Task: estimate the optPBE-vdW result for Sn$_3$CdSe$_4$ [No. 123] (remark: doubtful: it includes the strain energy of another functional's geometry).
Answer: enthalpy of formation -0.46 eV/atom

Experimentally, SrP2 (P21/c) has a band gap of 1.3 eV (UV-vis spectroscopy).
Task: estimate the DFT (LDA) result for SrP$_2$ [No. 14].
Answer: theoretical band gap E$_g$ 0.53 eV

Task: estimate the DFT-r2SCAN result for a (001)-oriented surface of aragonite calcium carbonate [No. 62] (film thickness 11.9 Å).
Answer: theoretical minimum direct band gap 4.824 eV

Q: What does PET-OMat-S (machine-learned potential) give for CoSc$_2$Mg [No. 123]?
A: The arithmetic mean of the Voigt and Reuss shear moduli is 34.50 GPa, the Young's modulus (Voigt–Reuss–Hill average) is 87.29 GPa, the C$_{11}$ is 132.9 GPa, the C$_{12}$ is 33.88 GPa, the C$_{13}$ is 44.05 GPa and the C$_{33}$ is 69.57 GPa.

Q: What does DFT-HSE06 give for a phosphorus atom occupying an oxygen lattice site (P$_{\mathrm{O}}$) (site 6 of 6) in NbLaCa$_2$O$_6$ [No. 7] (1 of 24 replaced)?
A: The theoretical max. energy gap near E$_F$ is 1.708 eV, the theoretical E$_{LUMO}$ − E$_{HOMO}$ is 1.708 eV, the net magnetic moment of the simulation cell (spin only) is 1 μ_B and the largest local magnetic moment (spin contribution) is 0.461 μ_B.

Q: What does DFT-HSE06 give for In$_7$Y [No. 225]?
A: The average DOS within approximately ±0.4 eV of the Fermi level is 0.422 states/eV per atom.

Q: What does MACE-MPA-0 (machine-learned potential) give for Mo3W3Ir4Ni2 [Imm2]?
A: The incompressibility is 305 GPa.

Task: estimate the HSE03 result for a (001)-oriented surface of Mo$_4$V [No. 12] (film thickness 8.0 Å).
Answer: theoretical band gap E$_g$ 0.00 eV